First-principles data

1. LiTlO2 [Pmc21]: r²SCAN average volume per atom 13.5 A^3/atom
2. MgNbSnTi [#47]: r²SCAN average volume per atom 19.0 A^3/atom
3. Co2GeO4 [Fd-3m]: r2SCAN+U average volume per atom 10.3 A^3/atom
4. GdIr4Ni [#194]: r²SCAN average volume per atom 16.6 A^3/atom
5. AgAs2LiS4 [#1]: r²SCAN average volume per atom 20.7 A^3/atom
6. HfInOs2 [#225]: r²SCAN average volume per atom 16.8 A^3/atom
7. F6LaNaPb [#143]: r2SCAN+rVV10 average volume per atom 14.2 A^3/atom
8. Fe2O13V4 [#10]: r2SCAN+U average volume per atom 19.3 A^3/atom [measured: Fe2O13V4 (P21/c): volume = 14.66 Å³/atom (diffraction)]